First-principles data

Formula	Symmetry	System	experimental value	Method	Remark	Result
CaCu₂Si₂	I4/mmm	fixed SrCu₂Si₂ cell	-	DFT-LDA	-	N(E) within ~0.2 eV of E_F 0.307 states/eV per atom
alpha-Ti	P6₃/mmc	-	plasma energy 2.52 eV (Drude fit by eye to infrared optical constants)	DFT (PBEsol)	-	N(E) within ~0.2 eV of E_F 1.066 states/eV per atom; average electron speed at the Fermi level 2.748 10⁵ m/s; isotropically averaged Drude plasma energy 3.946 eV; intraband plasma energy for polarisation parallel to the basal plane 3.908 eV; c-axis Drude plasma frequency 4.022 eV; ⟨ρλ⟩ (orientational average) 11.38 10⁻¹⁶ Ω m²
CGeTi₂ MAX phase	-	uniaxially strained by +1.5% along [0001], zero transverse strain	-	RPBE	-	N(E) within ~0.2 eV of E_F 0.435 states/eV per atom; ΔE vs. the undeformed cell 2.430 meV/atom; stress along the uniaxial loading direction (positive for tension) 3.892 GPa
AlMg	Fd3̄m	-	-	DFT (PBE)	-	N(E) within ~0.2 eV of E_F 0.421 states/eV per atom; average electron speed at the Fermi level 9.972 10⁵ m/s
Al₂NiRh	P4/mmm	-	-	PBE+SOC	-	N(E) within ~0.2 eV of E_F 0.425 states/eV per atom; average electron speed at the Fermi level 4.704 10⁵ m/s
1T-LiS₂Ti	P3̄m1	-	-	DFT (PBEsol)	-	N(E) within ~0.2 eV of E_F 0.483 states/eV per atom; average electron speed at the Fermi level 3.940 10⁵ m/s; isotropically averaged Drude plasma energy 3.900 eV; intraband plasma energy for polarisation parallel to the basal plane 4.570 eV; c-axis Drude plasma frequency 1.964 eV; ⟨ρλ⟩ (orientational average) 14.18 10⁻¹⁶ Ω m²
Au	-	P = 3 GPa	-	MS2	-	N(E) within ~0.2 eV of E_F 0.277 states/eV per atom; average electron speed at the Fermi level 13.59 10⁵ m/s
CsCl-type AlCo	-	-1% biaxial strain parallel to (001)	-	rVV10	-	N(E) within ~0.2 eV of E_F 0.436 states/eV per atom; average electron speed at the Fermi level 2.814 10⁵ m/s; isotropically averaged Drude plasma energy 3.962 eV; intraband plasma energy for polarisation parallel to the basal plane 3.883 eV; c-axis Drude plasma frequency 4.114 eV; ⟨ρλ⟩ (orientational average) 16.80 10⁻¹⁶ Ω m²
LaCu2	P6/mmm	-	-	DFT (PBE)	-	N(E) within ~0.2 eV of E_F 0.615 states/eV per atom; average electron speed at the Fermi level 5.421 10⁵ m/s
HfN₄NbZr₂	P6̄m2	-	-	WC	-	N(E) within ~0.2 eV of E_F 0.361 states/eV per atom
AuCu3-type In₃Y	-	-	-	r2SCAN meta-GGA	doubtful	N(E) within ~0.2 eV of E_F 0.447 states/eV per atom
Mo2CoNi	Pmmm	-	-	DFT (PBEsol)	-	N(E) within ~0.2 eV of E_F 0.770 states/eV per atom; average electron speed at the Fermi level 3.557 10⁵ m/s; polycrystalline shear modulus in the Voigt-Reuss-Hill approximation 125.1 GPa; polycrystalline Young's modulus (Hill) 325.6 GPa; isotropically averaged Drude plasma energy 5.859 eV; ⟨ρλ⟩ (orientational average) 8.309 10⁻¹⁶ Ω m²
C₂TiV	R3̄m	-	-	DFT-LDA	-	N(E) within ~0.2 eV of E_F 0.418 states/eV per atom; average electron speed at the Fermi level 4.080 10⁵ m/s
Ga₂Li₃	R3̄m	under +3.6% shear between [0001] and [112̄0]	-	RPBE+SOC	-	N(E) within ~0.2 eV of E_F 0.181 states/eV per atom
fluorite-type Al₂Pt	Fm3̄m	P = 4.5 GPa	-	AM05	-	N(E) within ~0.2 eV of E_F 0.383 states/eV per atom; average electron speed at the Fermi level 10.08 10⁵ m/s
MoSb	P-6m2	-	-	LDA (VWN)	-	N(E) within ~0.2 eV of E_F 0.488 states/eV per atom; average electron speed at the Fermi level 5.215 10⁵ m/s; isotropically averaged Drude plasma energy 4.430 eV; intraband plasma energy for polarisation parallel to the basal plane 4.276 eV; c-axis Drude plasma frequency 4.724 eV; ⟨ρλ⟩ (orientational average) 14.34 10⁻¹⁶ Ω m²
CNNbZr	P3m1	-	-	PW91	-	N(E) within ~0.2 eV of E_F 0.197 states/eV per atom; average electron speed at the Fermi level 4.790 10⁵ m/s
WC-type NNb	P6̄m2	P = 1.5 GPa	NNb (Fm-3m): plasma energy 8.89 eV (film, Drude-Lorentz fit to a published dielectric function), plasma energy 9.15 eV (film, Drude-Lorentz fit to a published dielectric function)	DFT (PBEsol)	-	N(E) within ~0.2 eV of E_F 0.119 states/eV per atom; isotropically averaged Drude plasma energy 1.673 eV; intraband plasma energy for polarisation parallel to the basal plane 1.786 eV; ⟨ρλ⟩ (orientational average) 56.17 10⁻¹⁶ Ω m²; basal-plane ρλ 50.22 10⁻¹⁶ Ω m²; c-axis resistivity–mean free path product 73.64 10⁻¹⁶ Ω m²
C₃HfZr₂	I4/mmm	-	-	DFT (PBE)	-	N(E) within ~0.2 eV of E_F 0.140 states/eV per atom
NbRuNiSi2	I-4m2	-	-	DFT (PBEsol)	-	N(E) within ~0.2 eV of E_F 0.550 states/eV per atom; polycrystalline shear modulus in the Voigt-Reuss-Hill approximation 86.65 GPa; polycrystalline Young's modulus (Hill) 229.4 GPa; c11 302.0 GPa; c12 178.3 GPa; c13 157.6 GPa
rock salt NZr	Fm3̄m	-	-	DFT (PBE)	-	N(E) within ~0.2 eV of E_F 0.341 states/eV per atom; average electron speed at the Fermi level 10.00 10⁵ m/s
HfN₂Zr	P6̄m2	-	-	WC	-	N(E) within ~0.2 eV of E_F 0.261 states/eV per atom
CuIn₂	P3̄m1	-	-	DFT (PBEsol)	-	N(E) within ~0.2 eV of E_F 0.346 states/eV per atom; polycrystalline shear modulus in the Voigt-Reuss-Hill approximation 16.49 GPa; polycrystalline Young's modulus (Hill) 45.48 GPa; c11 70.79 GPa; c12 52.36 GPa; c13 51.89 GPa
TaGa3	I4/mmm	-1.2% biaxial strain in the (001) plane	-	DFT (PBE)	-	N(E) within ~0.2 eV of E_F 0.202 states/eV per atom; average electron speed at the Fermi level 3.842 10⁵ m/s; ΔE vs. the undeformed cell 3.808 meV/atom; average in-plane stress (σ_xx + σ_yy)/2 (tensile > 0) -3.653 GPa
CV₂	P3̄m1	fixed Nb₂C cell	-	r2SCAN meta-GGA	-	N(E) within ~0.2 eV of E_F 0.697 states/eV per atom; average electron speed at the Fermi level 2.010 10⁵ m/s; isotropically averaged Drude plasma energy 2.211 eV; intraband plasma energy for polarisation parallel to the basal plane 2.329 eV; c-axis Drude plasma frequency 1.955 eV; ⟨ρλ⟩ (orientational average) 25.11 10⁻¹⁶ Ω m²
C₂MoV	R3m	-	-	DFT (PBEsol)	-	N(E) within ~0.2 eV of E_F 0.663 states/eV per atom; average electron speed at the Fermi level 3.479 10⁵ m/s; polycrystalline shear modulus in the Voigt-Reuss-Hill approximation 46.95 GPa; polycrystalline Young's modulus (Hill) 132.0 GPa; c11 288.0 GPa; c12 201.9 GPa
ThCr2Si2-type As₂BaPd₂	I4/mmm	-	-	DFT (PBEsol)	-	N(E) within ~0.2 eV of E_F 0.433 states/eV per atom; isotropically averaged Drude plasma energy 4.730 eV; intraband plasma energy for polarisation parallel to the basal plane 4.258 eV; c-axis Drude plasma frequency 5.554 eV; ⟨ρλ⟩ (orientational average) 14.47 10⁻¹⁶ Ω m²; basal-plane ρλ 17.12 10⁻¹⁶ Ω m²
NiAs-type CuSn	-	-1.2% biaxial strain parallel to (0001)	-	DFT (PBEsol)	-	N(E) within ~0.2 eV of E_F 0.313 states/eV per atom; average electron speed at the Fermi level 11.23 10⁵ m/s; isotropically averaged Drude plasma energy 8.234 eV; intraband plasma energy for polarisation parallel to the basal plane 8.581 eV; c-axis Drude plasma frequency 7.493 eV; ⟨ρλ⟩ (orientational average) 8.959 10⁻¹⁶ Ω m²
hexagonal MoP	-	uniaxially strained by +1.6% along [0001]	-	PW91	-	N(E) within ~0.2 eV of E_F 0.397 states/eV per atom; average electron speed at the Fermi level 6.105 10⁵ m/s; ΔE vs. the undeformed cell 4.342 meV/atom; stress along the uniaxial loading direction (positive for tension) 5.743 GPa
B2 CuPd	-	-	-	DFT-LDA	doubtful	N(E) within ~0.2 eV of E_F 0.684 states/eV per atom
C₂HfVW	R3m	-	-	DFT (PBEsol)	-	N(E) within ~0.2 eV of E_F 0.318 states/eV per atom; polycrystalline shear modulus in the Voigt-Reuss-Hill approximation 155.2 GPa; polycrystalline Young's modulus (Hill) 386.6 GPa; c11 465.0 GPa; c12 110.5 GPa; c13 163.3 GPa
AlB2-type B₂Ta	P6/mmm	uniaxially strained by -3.6% along [112̄0], zero transverse strain	-	DFT (PBEsol)	-	N(E) within ~0.2 eV of E_F 0.319 states/eV per atom; average electron speed at the Fermi level 9.030 10⁵ m/s; isotropically averaged Drude plasma energy 9.451 eV; ⟨ρλ⟩ (orientational average) 5.632 10⁻¹⁶ Ω m²; ΔE vs. the undeformed cell 24.75 meV/atom; stress along the uniaxial loading direction (positive for tension) -25.52 GPa